Computed values

Q: What does vdW-DF2 give for MgAg2TiS4 [I-42m]?
A: The mean atomic volume is 25.2 Å³ per atom.

In the lab, unstrained TaSe2 (P63/mmc) shows a volume of 21.58 Å³/atom (diffraction).
Q: What does rev-vdW-DF2 give for 2H-TaSe2 [#194] (uniaxial strain ε = -1.6% along [1-100])?
A: The mean atomic volume is 22.4 Å³ per atom.

Task: estimate the MACE-MPA-0 (machine-learned potential) result for PtMo3Nb4 [#47].
Answer: bulk modulus B 237 GPa

Task: estimate the PET-OMat-S (machine-learned potential) result for W2Ca3N6 [#139].
Answer: min. optical phonon freq. at Γ (imag. as negative) -102.7 cm-1

Q: What does r2SCAN+D3(BJ)-ATM give for Ga3BP4 [#160] (uniaxial strain ε = +1% along [0001])?
A: The theoretical band gap is 1.04 eV.

Task: estimate the DFT-HSE06 result for GaIr2YCa [#44].
Answer: ΔH_f -0.79 eV per atom

Task: estimate the DFT-PBEsol result for SnCaO3 [#148] ((0001) in-plane biaxial strain of +2%, no out-of-plane cell relaxation).
Answer: strain energy E_s 11.57 meV/atom and average in-plane stress (tensile positive) 6.667 GPa

Task: estimate the DFT-PBEsol result for NiTaO4 [I-4m2].
Answer: ΔH_f -1.92 eV per atom

Q: What does DFT-PBEsol give for Ru3Ni2 [#166]?
A: The min. optical phonon freq. at Γ (imag. as negative) is 81.45 cm-1.

Q: What does DFT-HSE06 give for Mn3CoFe2 [#10] (remark: not the ground state; doubtful)?
A: The theoretical band gap is 0.00 eV.

Task: estimate the DFT-r2SCAN result for HfPd5Al [P4/mmm].
Answer: crystallographic density D_x 11.01 g/cc, mean nearest-neighbour distance 2.588 Å, a 4.009 Å, lattice constant c 6.921 Å and d_avg (Pd site to first-shell neighbours) 2.786 Å

Q: What does MEAM (force field) give for Co7Mn [#225]?
A: The mean atomic volume is 11.1 Å³ per atom.